[MEAM (force field)] AlN (Fm-3m), -1% biaxial strain in the (111) plane: V/N = 8.4 Å³ per atom; vs experiment: unstrained AlN (P63mc): volume = 10.43 Å³/atom (diffraction)
[PBEsol] Ca1 Cs1 H4 Rb1 (I4mm) (remark: without LO-TO splitting): top zone-centre optical mode = 1116 1/cm
[PBEsol] MgW2Si2 (P4/mbm): E_form = -0.11 eV/atom
[HSE03] Ga1 I4 Li1 Na2 (I4/mmm) (remark: doubtful: it includes the strain energy of another functional's geometry): alloy formation enthalpy from the I4/mmm parent compounds Na₃GaI₄ and Li₃GaI₄ = 2.982 meV per atom
[SevenNet-0 (machine-learned potential)] Co4 Ga3 Mn1 (R3̄m), -3.6% (0001) biaxial strain: V/N = 11.4 Å³ per atom
[PET-OMat-S (machine-learned potential)] SrAlSn (P-6m2): polycrystalline shear modulus in the Voigt-Reuss-Hill approximation = 27.03 GPa, Young's modulus E in the Hill approximation = 66.67 GPa, stiffness matrix element C11 = 106.6 GPa, stiffness matrix element C12 = 52.32 GPa, stiffness matrix element C13 = 6.62 GPa, stiffness matrix element C33 = 62.05 GPa
[r2SCAN] Cu1 P1 Se1 (Pnma), with the lattice vectors of CuPS: avg. NN distance rNN = 2.160 Å, average Se-site bond length (4 nearest neighbors) = 2.292 Å
[LDA] Ir3 Mn1 (Pm3̄m): min. optical phonon freq. at Γ (imag. as negative) = 124.4 1/cm